Task: estimate the DFT-PBEsol result for Zn3Hg2Cd3S8 (space group #156).
Answer: volume per atom 22.7 Å³ per atom

Task: estimate the DFT-PBEsol result for RbAgBr2 (space group R-3m).
Answer: volume per atom 29.7 Å³ per atom

Task: estimate the hybrid DFT (HSE06) result for Ni2Nb (space group #63) (remark: doubtful: it includes the strain energy of another functional's geometry).
Answer: ΔEf -0.21 eV per atom

Task: estimate the PBEsol+SOC result for Hf2Sb (space group I4/mmm).
Answer: density of electronic states g(E) within roughly 0.2 eV on either side of the Fermi level 0.824 states/eV per atom and average electron speed at the Fermi level 3.157 10⁵ m/s

Task: estimate the rVV10 result for HSbS2 (space group #12) ((010) biaxial strain, ε∥ = +2.4%, ε⊥ = 0).
Answer: energy relative to the unstrained structure 3.213 meV atom⁻¹ and avg. in-plane stress (+ = tension) 0.897 GPa

Q: What does PET-OMat-S (machine-learned potential) give for Nb4Ta3Hf (space group #123)?
A: The volume per atom is 18.7 Å³ per atom.

Q: What does HISS give for Mo5RuPtAl (space group Pmm2)?
A: The density of electronic states g(E) within roughly 0.2 eV on either side of the Fermi level is 0.437 states/eV per atom.

Task: estimate the DFT (r2SCAN) result for zinc-blende strontia.
Answer: cell length a 5.584 Å, mass per unit volume 3.952 g/cc and average nearest-neighbor distance 2.418 Å
In the lab, SrO (cubic, Fm-3m) shows a density of 5.05 g/cm³.

Q: What does rMS-RPBEl give for RuFeRb2O6 (space group #160) (remark: doubtful: it includes the strain energy of another functional's geometry)?
A: The ΔEf is -1.06 eV per atom.

Task: estimate the hybrid DFT (HSE06) result for Cu4HfMg (space group #216).
Answer: calculated band gap 0.00 eV

Q: What does DFT-PBEsol give for GaInP2 (space group #156) (at p = 1.5 GPa)?
A: The cell length a is 3.958 Å, the length of lattice vector c is 6.557 Å, the mass per unit volume is 4.601 g/cc, the average nearest-neighbor distance is 2.390 Å, the shortest In nearest-neighbour distance is 2.478 Å and the distance from indium to the furthest atom in its first coordination sphere is 2.527 Å.

Task: estimate the AM05 result for GaInSTe (space group #6).
Answer: reciprocal of the direction-averaged inverse hole effective mass 0.661 m0

Task: estimate the DFT (r2SCAN) result for HZnOF (space group #62) ([100], [010] shear strain component = +1.5%).
Answer: calculated band gap 3.40 eV
In experiments on unstrained HZnOF (Pna21), the optical gap is 3.6 eV (298 K, direct transition assumed in Tauc analysis, UV-Vis Tauc plot).

Task: estimate the hybrid DFT (HSE06) result for Ga2Cu3ScO6 (space group #164).
Answer: calculated band gap 2.49 eV

Task: estimate the OFR2 result for MoPt (space group Pmma).
Answer: volume per atom 15.0 Å³ per atom

Task: estimate the SOGGA result for Mg2Ba3As4 (space group #12) (at p = 3 GPa).
Answer: lowest Γ-point phonon frequency excluding acoustic modes (imaginary reported as negative) 63.74 1/cm

Q: What does PET-OMAD-S (machine-learned potential) give for PbTiO3 (lead titanium oxide) (space group #161)?
A: The volume per atom is 12.3 Å³ per atom.
In the lab, PbTiO3 (P4mm) shows a volume of 12.63 Å³/atom (diffraction).

Task: estimate the hybrid DFT (HSE06) result for Zr4V2C3 (space group P31m).
Answer: ΔEf -0.53 eV per atom

Task: estimate the DFT (r2SCAN) result for hexagonal LiO (space group P63/mmc) (+1.6% biaxial strain in the (10-10) plane).
Answer: energy relative to the unstrained structure 1.641 meV atom⁻¹ and avg. in-plane stress (+ = tension) 2.902 GPa

Task: estimate the evGW@r2SCAN result for ZnZrO3 (zinc zirconate) (space group #62).
Answer: calculated lowest direct bandgap 5.122 eV

Task: estimate the hybrid DFT (HSE06) result for BSi2As (space group I-42d) (at 3 GPa).
Answer: ΔV/V0 -2.430 %

Q: What does hybrid DFT (HSE06) give for Sn2Ir2Cd (space group #164) ((0001) plane strained biaxially by +1%)?
A: The density of electronic states g(E) within roughly 0.2 eV on either side of the Fermi level is 0.322 states/eV per atom, the energy relative to the unstrained structure is 2.795 meV atom⁻¹ and the avg. in-plane stress (+ = tension) is 2.290 GPa.

Task: estimate the hybrid DFT (HSE06) result for Sc2CuAsS2 (space group #119).
Answer: calculated lowest direct bandgap 2.232 eV

Q: What does r2SCAN+rVV10 give for AlZnCuCo (space group #35)?
A: The magnetic moment per atom is 0.18 μB per atom.